First-principles data

ordered Hf$_{0.5}$Ti$_{0.5}$Si$_2$(110) slab in #22, d$_{slab}$ = 4.2 Å / optB88-vdW / density of states within about 0.2 eV of the Fermi energy 0.429 states/eV per atom
LiNiP(100) slab in #129, d$_{slab}$ = 3.7 Å / PBE / density of states within about 0.2 eV of the Fermi energy 0.488 states/eV per atom
PtAl, (110)-cut slab, ≈13 Å thick, Al → Mn substitution at the outermost Al sites / PBE / density of states within about 0.2 eV of the Fermi energy 0.481 states/eV per atom / spin polarisation of the electronic states near the Fermi level -5.03 % / maximum local spin moment 4.319 μ_B
NbRuAl$_2$(100) slab in #119, d$_{slab}$ = 3.9 Å / PBEsol / density of states within about 0.2 eV of the Fermi energy 0.967 states/eV per atom
fcc elemental tin(111) slab, d$_{slab}$ = 10.9 Å / PBE / density of states within about 0.2 eV of the Fermi energy 0.561 states/eV per atom
hcp nickel / vdW-DF-cx / density of states within about 0.2 eV of the Fermi energy 1.972 states/eV per atom / mean Fermi speed 2.006 10⁵ m/s / spin polarisation of the electronic states near the Fermi level -82.87 % / maximum local spin moment 0.641 μ_B; vs experiment: Ni (Fm-3m): ordered moment 0.6 μB (for Ni, reduced to saturation at 0 K)
MnNiAl$_2$(110) slab in #123, d$_{slab}$ = 4.0 Å / PBE / density of states within about 0.2 eV of the Fermi energy 0.802 states/eV per atom / spin polarisation of the electronic states near the Fermi level -33.92 % / maximum local spin moment 3.142 μ_B
ThCr2Si2-type BaRh2As2 in I4/mmm, (101) surface, 7.7 Å film / r²SCAN / density of states within about 0.2 eV of the Fermi energy 0.257 states/eV per atom
ordered W$_{0.5}$Mo$_{0.5}$Si$_2$(010) slab in #65, d$_{slab}$ = 11.8 Å / PBE / density of states within about 0.2 eV of the Fermi energy 0.420 states/eV per atom
HfZrSe$_2$Te$_2$ in #6, 2D sheet, 1 monolayer / LDA / density of states within about 0.2 eV of the Fermi energy 0.223 states/eV per atom
HfZrNbN$_3$ in #44 / LDA / density of states within about 0.2 eV of the Fermi energy 0.327 states/eV per atom
TiNbRu2 in P4/mmm, (110) surface, 8.6 Å film / PBE / density of states within about 0.2 eV of the Fermi energy 0.765 states/eV per atom
diiron silicide(001) slab in #139, d$_{slab}$ = 13.2 Å / WC / density of states within about 0.2 eV of the Fermi energy 0.939 states/eV per atom / spin polarisation of the electronic states near the Fermi level -18.11 % / maximum local spin moment 2.121 μ_B
CrB-type nickel monoboride(001) slab, d$_{slab}$ = 4.5 Å / LDA / density of states within about 0.2 eV of the Fermi energy 0.349 states/eV per atom
HfWC in #156 / PBE / density of states within about 0.2 eV of the Fermi energy 0.357 states/eV per atom / mean Fermi speed 2.226 10⁵ m/s
δ′-dititanium nitride / LDA / density of states within about 0.2 eV of the Fermi energy 0.398 states/eV per atom
TaWSe4 in Cm, sheet, 1 layer / r²SCAN+rVV10 / density of states within about 0.2 eV of the Fermi energy 0.500 states/eV per atom
Ru$_2$Pt(010) slab in #71, d$_{slab}$ = 9.6 Å / BLYP / density of states within about 0.2 eV of the Fermi energy 1.283 states/eV per atom
indium monobismuthide in #129 / PBEsol / density of states within about 0.2 eV of the Fermi energy 0.274 states/eV per atom / mean Fermi speed 6.577 10⁵ m/s
PtAgCu$_2$(110) slab in #25, d$_{slab}$ = 6.6 Å / PBEsol (remark: doubtful) / density of states within about 0.2 eV of the Fermi energy 0.382 states/eV per atom
WMo, (100) film, about 8 Å thick, with Re for the outermost Mo / PBEsol (remark: doubtful) / density of states within about 0.2 eV of the Fermi energy 1.137 states/eV per atom
palladium monoselenide in #194 / PW91 / density of states within about 0.2 eV of the Fermi energy 0.463 states/eV per atom
Ni$_2$P$_2$S$_3$Te$_3$ in #8, 2D sheet, 1 monolayer / rev-vdW-DF2 / density of states within about 0.2 eV of the Fermi energy 0.424 states/eV per atom
ordered Sn$_{0.5}$Ge$_{0.25}$Si$_{0.25}$ in #160 / AM05 / density of states within about 0.2 eV of the Fermi energy 0.168 states/eV per atom